Computed values

At the rev-vdW-DF2 level, Sn6AsP5 (Cm) (remark: doubtful: it includes the strain energy of another functional's geometry) shows an energy of mixing from SnP and SnAs in the C2/m structure of 2.199 meV/atom. At the HSE06 hybrid DFT level, SrNbOsGa (F-43m) (remark: without LO-TO splitting) shows a highest zone-center phonon of 219 cm-1. At the r2SCAN meta-GGA level, Al6P3AsSb2 (P3m1) (remark: without LO-TO splitting) shows a highest zone-center phonon of 452 cm-1. According to vdW-DF3-opt2, Ti2Sn (P63/mmc) (at 8 GPa) has a volume of 17.0 Å³/atom. Experiment gives Ti2Sn (P63/mmc) at ambient pressure a volume of 17.81 Å³/atom (diffraction). At the vdW-DF-C09 level, YPd2Ge2 (I4/mmm) (+1% uniaxial strain along [100]) shows a calculated band gap of 0.00 eV. According to SCAN+rVV10, Mo4AlSnC2 (P-6m2) (cell parameters taken from Nb4AlSnC2) has a calculated band gap of 0.00 eV. At the PET-OMAD-S (machine-learned potential) level, La6MoSe12 (R-3) shows a lowest optical phonon at the zone centre (negative if imaginary) of -81.56 cm⁻¹. According to DFT-LDA, Sc2N (P63mc) has a formation energy of -1.56 eV/atom. At the optB88-vdW level, antiperovskite Ni3ZnC shows a calculated band gap of 0.00 eV. At the DFT (PBEsol) level, PtAuAgZn (P4mm) (remark: without LO-TO splitting) shows a highest zone-center phonon of 206 cm-1. At the HISS level, NiAs-type scandium monotelluride (uniaxially strained by -1% along [1-100]) shows a volume of 25.3 Å³/atom. According to SCAN+rVV10, Ir2PbGe (P-6m2) (remark: doubtful) has a density of states within about 0.4 eV of the Fermi level of 0.411 states/eV per atom.